DFT results

Calculations on the (010) surface of Fe2GeS2Se in Pc (5.6 Å film) with DFT (PBEsol) (remark: doubtful) yield a workfunction of 4.5 eV.

With DFT (r2SCAN), we obtain for a sheet of ZrHf2S3Se3 in Cm (2-layer) a calculated energy band gap of 0.9 eV.

Calculations on neutral interstitial copper in Mo2FeAgO8 in P2 (pure-element reservoirs, 24-atom supercell) with DFT (r2SCAN) (remark: not the ground state; doubtful: it includes the strain energy of another functional's geometry) yield a formation enthalpy of 0.9 eV.

Calculations on a (110)-oriented MoGeSi surface in I4mm (11.5 Å thick film) with DFT (PBEsol) yield a DOS within ~0.2 eV of E_F of 0.541 states/eV per atom.

Calculations on a sheet of ReMoS4 in Pmmn (2-layer) with PBE+D3(BJ) yield an average nearest-neighbor distance of 2.387 Å, a thickness excluding van der Waals radii of 9.321 Å and a mean interlayer d-spacing of 6.035 Å.

Calculations on C1b SnPtMn with DFT (PBEsol) yield an a-axis lattice constant of 6.121 Å. In experiments on it, a = 6.263 Å (diffraction).

Calculations on a (010)-oriented NiCoGeSi surface in Pmn21 (16.0 Å thick film) with DFT (PBE) yield an average nearest-neighbor distance of 2.318 Å, a film thickness (nucleus to nucleus) of 15.18 Å and a minimum nearest-neighbour distance of 2.268 Å.

Calculations on a zinc substitutional on copper in Al4CuRu in R-3m (x_Zn = 14.3%) with DFT (PBE) yield a DOS within ~0.4 eV of E_F of 0.399 states/eV per atom.